Ti2TaSiC4 [P3m1, no. 156]; DFT-HSE06; DOS near E_F (about ±0.2 eV) 0.204 states/eV per atom
TiLaO3 [C2/m, no. 12], (001) face, t_film = 5.8 Å; DFT-r2SCAN; surface formation energy 1.46 J/m²
VZrSe4 [P21, no. 4]; OFR2 (remark: doubtful: it includes the strain energy of another functional's geometry); enthalpy of formation -0.94 eV/atom
IrBaGe [P4/nmm, no. 129], substitutional Si impurity at the Ge site, 1 out of 16; DFT-HSE06; DOS near E_F (about ±0.4 eV) 0.473 states/eV per atom
TaSi2 [P3212, no. 153], substitutional Mn impurity at the Ta site, 1 out of 9; DFT-r2SCAN; substitution energy E_sub 1.72 eV
AuSO4 [I-4]; DFT-PBEsol (remark: doubtful: the average over energy may be far from the value at the Fermi level itself, and can even change the other way); DOS near E_F (about ±0.4 eV) 0.422 states/eV per atom
AlIn5P4Sb2 [P3m1, no. 156], neutral P vacancy (site 1 of 4), 36-atom supercell, referenced to the pure elements; DFT-PBEsol (remark: doubtful); defect formation energy 1.50 eV
CsUAgSe3 [Cmcm], (110) surface, 4.0 Å film; DFT-HSE06; ionization energy 5.10 eV
ordered Ga3.5Al0.5N3P [Cm, no. 8], substitutional Si impurity at the P site (next to 1 Al and 3 Ga), 1 out of 4; DFT-PBEsol (remark: doubtful); substitution energy E_sub 1.87 eV
LiNbO2 [R3m]; MACE-MPA-0 (machine-learned potential); mean atomic volume 10.2 Å3/atom [expt.: LiNbO2 (P63/mmc): volume = 9.66 Å³/atom (diffraction)]
Ni7Ca3B2 [C2/m, no. 12], substitutional Co impurity at the Ni site (12-fold site), 1 out of 21; DFT-r2SCAN; lattice parameter a 8.846 Å; unit-cell parameter b 5.094 Å; c lattice constant 7.618 Å; avg. dopant–NN distance (2 neighbors) 1.963 Å; change in average atomic volume -0.109 %
InAu2Sr [P63/mmc, no. 194]; DFT-HSE06; theoretical electronic band gap 0.00 eV
Y2C, (11-20) thin film, film thickness ~7 Å; r2SCAN+SOC; DOS near E_F (about ±0.2 eV) 0.754 states/eV per atom
AlB2-type Ga2Ba, (11-20) face, t_film = 8.7 Å; DFT-HSE06 (remark: doubtful); DOS near E_F (about ±0.2 eV) 0.484 states/eV per atom
ordered In0.5Ga0.5Se0.75Te0.25 [Pm, no. 6], freestanding sheet, 3 layers thick; HISS (remark: doubtful); ionization energy 6.33 eV
ordered Ge0.2Si0.8 [I41/a, no. 88]; DFT-r2SCAN; lattice parameter a 8.670 Å; c lattice constant 5.484 Å